Simulation summary

HfSnS<sub>3</sub>Se (Cm) / HISS / theoretical minimum direct band gap 2.328 eV
BaZrN2 (P4/nmm) / LDA / theoretical minimum direct band gap 0.974 eV [expt.: smallest direct gap = 1.99 eV (298 K, diffuse reflectance)]
hafnium tin platinum sulfide Hf<sub>2</sub>SnPtS<sub>8</sub> (P3m1) / HSE06 / theoretical minimum direct band gap 2.267 eV
rubidium lanthanum chloride Rb<sub>3</sub>LaCl<sub>6</sub> (R-3) / HISS / theoretical minimum direct band gap 7.277 eV / Hill shear modulus 5.30 GPa / Young's modulus E in the Hill approximation 14.06 GPa / C11 23.13 GPa / C12 12.69 GPa / C13 9.44 GPa
ordered Ga<sub>0.25</sub>Al<sub>0.75</sub>N (R3m), P = 8 GPa / evGW0@PBEsol / theoretical minimum direct band gap 5.051 eV [expt.: Ga0.25Al0.75N (alloy, P63mc): band gap = 5.2 eV (film, doped, 295 K, photoluminescence)]
Ga<sub>3</sub>TeSe<sub>2</sub> (Cm), -0.5% equibiaxial strain in (001) / rVV10 / theoretical minimum direct band gap 0.155 eV
cubic boron phosphide, +1.5% shear deformation between [110] and [001] / r2SCAN / theoretical minimum direct band gap 3.404 eV [expt.: BP (F-43m): smallest direct gap = 4.25 eV (film, photo- and electroreflectance)]
Zn2Hg2SSe3 (P3m1) / HISS+SOC / theoretical minimum direct band gap 1.083 eV / hole effective mass (harmonic mean over directions) 0.273 m_e
potassium indium sulfide KInS<sub>2</sub> (R3m) / HSE06 / theoretical minimum direct band gap 3.068 eV
Mg-Ti-Rh-Al compound MgTiRhAl (F-43m), lattice parameters set to MgTiRhGa values / LAK / theoretical minimum direct band gap 1.522 eV
CaAgPO<sub>4</sub> (I-4) / PBE0 / theoretical minimum direct band gap 5.332 eV
barium silver titanium fluoride BaAg<sub>2</sub>TiF<sub>8</sub> (P2/m), -0.75% equibiaxial strain in (100) / TASK / theoretical minimum direct band gap 2.408 eV
BaSiN<sub>2</sub> (I-42d) / RS-DDH / theoretical minimum direct band gap 3.851 eV [expt.: BaSiN2 (Cmce): optical gap = 4.1 eV (roughly, at an unstated temperature)]
InAl<sub>4</sub>NAs<sub>4</sub> (Imm2) / HSE06 / theoretical minimum direct band gap 1.343 eV
In<sub>2</sub>Al<sub>2</sub>P<sub>3</sub>Sb (R3m) / rMGGAC (remark: doubtful: the run may have ended in a false, metastable or unconverged electronic or spin state) / theoretical minimum direct band gap 1.616 eV
Ca<sub>4</sub>AsSe<sub>2</sub>Cl (I4/mmm) / HSE06 / theoretical minimum direct band gap 2.317 eV
BeCd<sub>3</sub>Se<sub>2</sub>Te<sub>2</sub> (Pmm2) / HSE06 / theoretical minimum direct band gap 1.559 eV
potassium strontium rhodium hydride KSrRhH<sub>6</sub> (F-43m), (110) biaxial strain, ε<sub>∥</sub> = +3%, ε<sub>⊥</sub> = 0 / HSE06 / theoretical minimum direct band gap 4.432 eV
AlBP<sub>2</sub> (P-4m2) / LDA / theoretical minimum direct band gap 0.552 eV
barium azide (BaN<sub>6</sub>) (Fddd) / r2SCAN / theoretical minimum direct band gap 4.225 eV
AgLaTiO4 (P4/nmm) / CAM-B3LYP / theoretical minimum direct band gap 5.860 eV
lead lanthanum tin oxide PbLa<sub>2</sub>SnO<sub>6</sub> (R3) / HSE06 / theoretical minimum direct band gap 3.969 eV
ordered Cd<sub>0.25</sub>Zn<sub>0.75</sub>Se (R3m) / HSE06 / theoretical minimum direct band gap 1.889 eV [expt.: Cd0.25Zn0.75Se (alloy, F-43m): band gap = 2.46 eV (film, 15 K, photoluminescence)]
Na3AgCl3Br (Pm-3m) / r2SCAN+D3(BJ) / theoretical minimum direct band gap 4.115 eV